Simulation summary

hexagonal ZrMoP [P$\bar{6}$2m]
functional: optB88-vdW
density of states at the Fermi level: 0.436 states/eV per atom

IrSe2 [P-3m1], -1.2% biaxial strain in the (0001) plane
functional: SCAN
density of states at the Fermi level: 0.592 states/eV per atom
mean Fermi speed: 4.769 10⁵ m/s

Ti2CGe MAX phase [P63/mmc], -2.25% uniaxial strain along [0001]
functional: PBE
remark: doubtful
density of states at the Fermi level: 0.393 states/eV per atom

tetragonal La$_2$MnAlO$_6$ [P4/mmm]
functional: LDA
density of states at the Fermi level: 0.313 states/eV per atom
spin polarisation of the electronic states near the Fermi level: -61.01 %
maximum site-projected spin moment: 2.259 Bohr magnetons

orthorhombic HfTiN$_2$ [Pmmn]
functional: WC
density of states at the Fermi level: 0.301 states/eV per atom

rhombohedral InGaAsSb [R3m], +2% equibiaxial strain in (10$\bar{1}$0)
functional: PBEsol
density of states at the Fermi level: 0.111 states/eV per atom
strain energy E$_s$: 6.192 meV/atom
average of the two in-plane principal stresses (tension taken as positive): 1.708 GPa

fcc cobalt metal, moments aligned ferromagnetically
functional: LDA
density of states at the Fermi level: 1.149 states/eV per atom
mean Fermi speed: 3.807 10⁵ m/s
spin polarisation of the electronic states near the Fermi level: -73.75 %
maximum site-projected spin moment: 1.608 Bohr magnetons
measured: Co (cubic close-packed (fcc), nanocrystalline, Fm-3m): ordered moment = 1.8 μB (film, 21.6 nm, for Co, 300 K, SQUID magnetometry)

Cs2ZrF4Cl2 [P4/mmm]
functional: r2SCAN
density of states at the Fermi level: 0.400 states/eV per atom

NiPdSi2 [P21], at 12 GPa
functional: PBE
density of states at the Fermi level: 0.234 states/eV per atom

tetragonal Ru$_3$Rh$_2$Al$_5$ [P4/mmm], +2% equibiaxial strain in (100)
functional: vdW-DF-cx
remark: doubtful: the k-mesh, or the interpolation on it, may be too coarse
density of states at the Fermi level: 0.555 states/eV per atom

PbSiGe2 [P3m1], at 1.5 GPa
functional: TPSS
density of states at the Fermi level: 0.211 states/eV per atom
mean Fermi speed: 4.458 10⁵ m/s

B2 VMn, (001) biaxial strain, ε$_∥$ = -3%, ε$_⊥$ = 0
functional: PBEsol
density of states at the Fermi level: 0.303 states/eV per atom
mean Fermi speed: 5.983 10⁵ m/s
strain energy E$_s$: 46.97 meV/atom
average of the two in-plane principal stresses (tension taken as positive): -23.00 GPa

Ta2NbC3 [P-3m1], at 6 GPa
functional: r2SCAN
density of states at the Fermi level: 0.269 states/eV per atom

tetragonal LaCo$_2$As$_2$ [I4/mmm], same cell size and shape as LaCo$_2$P$_2$
functional: PBEsol
density of states at the Fermi level: 0.940 states/eV per atom
spin polarisation of the electronic states near the Fermi level: 36.69 %
maximum site-projected spin moment: 0.217 Bohr magnetons

WVS2Te2 [P3m1]
functional: PBE+D3(BJ)
density of states at the Fermi level: 0.290 states/eV per atom
spin polarisation of the electronic states near the Fermi level: -52.09 %
maximum site-projected spin moment: 0.582 Bohr magnetons

Sb [Pm-3m], at 0.5 GPa
functional: WC
density of states at the Fermi level: 0.465 states/eV per atom
mean Fermi speed: 16.31 10⁵ m/s
VRH shear modulus G: 25.66 GPa
Young's modulus (Voigt–Reuss–Hill average): 68.21 GPa
single-crystal elastic constant C11: 161.3 GPa
single-crystal elastic constant C12: 19.21 GPa
measured: Sb (R-3m) at ambient pressure: Young's modulus = 77.9 GPa (as-cast); Sb (trigonal, R-3m) at ambient pressure: shear modulus = 20 GPa

hexagonal Ba$_2$CuTe$_3$ [P$\bar{6}$], at 8 gigapascals
functional: PBE+D3(BJ)
remark: doubtful
density of states at the Fermi level: 0.209 states/eV per atom

orthorhombic SrNbO$_3$ [Imma]
functional: AM05
density of states at the Fermi level: 0.265 states/eV per atom

tetragonal NaEuCd$_2$ [P4/mmm]
functional: LAK
density of states at the Fermi level: 0.599 states/eV per atom
spin polarisation of the electronic states near the Fermi level: 8.63 %
maximum site-projected spin moment: 6.557 Bohr magnetons

Fe2CoNi [P4/mmm]
functional: PBEsol
density of states at the Fermi level: 1.081 states/eV per atom
mean Fermi speed: 3.103 10⁵ m/s
spin polarisation of the electronic states near the Fermi level: -41.86 %
maximum site-projected spin moment: 2.539 Bohr magnetons

fcc elemental rhodium
functional: r2SCAN
density of states at the Fermi level: 1.219 states/eV per atom
mean Fermi speed: 6.504 10⁵ m/s
VRH shear modulus G: 163.4 GPa
Young's modulus (Voigt–Reuss–Hill average): 410.8 GPa
single-crystal elastic constant C11: 447.0 GPa
single-crystal elastic constant C12: 199.1 GPa
measured: shear modulus = 153 GPa, Young's modulus = 386 GPa (fcc), C11 = 413 GPa (fcc, 300 K), C12 = 194 GPa (single crystal)

Ni3Sn-type Mg$_3$Cd
functional: PW91
remark: doubtful: the k-mesh, or the interpolation on it, may be too coarse
density of states at the Fermi level: 0.396 states/eV per atom

Ge2Ga2Te5 [P-3m1]
functional: rVV10
density of states at the Fermi level: 0.407 states/eV per atom

rhombohedral InBP$_2$ [R3m], at 6 gigapascals
functional: PBEsol
density of states at the Fermi level: 0.231 states/eV per atom
mean Fermi speed: 5.126 10⁵ m/s

tetragonal dicesium chromium tetrachloride (Cs$_2$CrCl$_4$) [I4/mmm], -1% equibiaxial strain in (001)
functional: PBE
density of states at the Fermi level: 0.136 states/eV per atom
spin polarisation of the electronic states near the Fermi level: 100 %
maximum site-projected spin moment: 4.120 Bohr magnetons
strain energy E$_s$: 0.964 meV/atom
average of the two in-plane principal stresses (tension taken as positive): -0.421 GPa

TiNbGeSi3 [C2], +1% uniaxial strain along [100]
functional: PBEsol
density of states at the Fermi level: 0.249 states/eV per atom
strain energy E$_s$: 1.431 meV/atom
tension-positive uniaxial stress: 3.198 GPa

trigonal IrCuAl [P3m1], same cell size and shape as CoCuAl
functional: PBE
density of states at the Fermi level: 0.448 states/eV per atom
mean Fermi speed: 5.819 10⁵ m/s

half-Heusler LiAuSb
functional: LDA
density of states at the Fermi level: 0.397 states/eV per atom
mean Fermi speed: 8.481 10⁵ m/s

Sr2ZrNbO6 [P4/mmm], on the lattice of Sr2ZrVO6
functional: optB86b-vdW+U
density of states at the Fermi level: 0.228 states/eV per atom

body-centered cubic gold
functional: PBE
density of states at the Fermi level: 0.303 states/eV per atom
mean Fermi speed: 13.67 10⁵ m/s
single-crystal elastic constant C11: 131.4 GPa
single-crystal elastic constant C12: 141.1 GPa
single-crystal elastic constant C44: 56.01 GPa

orthorhombic TiMo [Cmmm], at 4 gigapascals
functional: rVV10
density of states at the Fermi level: 1.166 states/eV per atom
mean Fermi speed: 4.488 10⁵ m/s

trigonal Ta$_2$O$_3$Se [P3m1]
functional: PBE+D3(BJ)
density of states at the Fermi level: 1.346 states/eV per atom